Calculated properties

When Fe6PtPd (Cm) is calculated with DFT (PBEsol), the density is 10.68 g/cm³, the mean distance to the nearest neighbour is 2.589 Å, the lattice constant a is 10.39 Å, the lattice constant b is 7.336 Å, the lattice constant c is 8.211 Å and the β of the conventional cell is 108.4 °.

We ran TASK on V3Te2Se4 (Cm) (ε_[010] = +1%, uniaxial) and found that its theoretical band gap is 0.00 eV.

We ran PBEsol+SOC on Mn5B6 (Cmmm) (ferromagnetic) (remark: doubtful: the result may owe much to the strain of another method's geometry) and found that its magnetic moment is 0.79 μB/atom.

We ran MACE-MPA-0 (machine-learned potential) on hcp Co (P63/mmc) (ε_[1-100] = -0.8%, uniaxial) and found that its energy relative to the unstrained cell is 0.547 meV/atom and its uniaxial stress, positive in tension is -2.029 GPa.

We ran MACE-MPA-0 (machine-learned potential) on InPd2SnBi (C2/m) (remark: without LO-TO splitting) and found that its highest zone-center phonon is 164 cm-1.

We ran AK13 on In2GaAlN4 (Amm2) (+1% axial strain along [100] at fixed cross-section) and found that its onset of strong absorption (10 per μm) is 2.957 eV, its reflectance at 589 nm is 18.41 %, its refractive index at 589 nm is 2.474, its extinction coefficient at 589 nm is 0.246, its refractive index at 193 nm is 2.340 and its extinction coefficient at 193 nm is 1.084.

When Ta2MoO6 (P-31m) is calculated with DFT (PBEsol), the density of states within about 0.2 eV of the Fermi level is 0.426 states/eV per atom, the spin polarisation near the Fermi level is -30.77 % and the largest spin moment on one atom is 1.980 μB.

We ran DFT (PBEsol) on Zr5S4 (I4/m) and found that its volume is 19.9 Å³/atom.

When ZnTe (P42/mnm) is calculated with DFT (PBEsol), the median energy of the optical transitions is 4.212 eV.

When CuAg3C4N4S4 (P1) is calculated with sX-LDA, the theoretical band gap is 3.47 eV.

When rutile MgF2 (P42/mnm) (+3% biaxial strain in the (110) plane, other dimensions held) is calculated with r2SCAN meta-GGA, the theoretical smallest direct gap is 7.640 eV. In experiments on unstrained MgF2 (P42/mnm), the band gap is 12.2 eV.

We ran rev-vdW-DF2 on SrGaSiH (P3m1) (biaxial ε_∥ = +1.2%, (10-10) plane) and found that its volume is 18.9 Å³/atom. In experiments on unstrained SrGaSiH (P3m1), the volume is 19.00 Å³/atom (diffraction).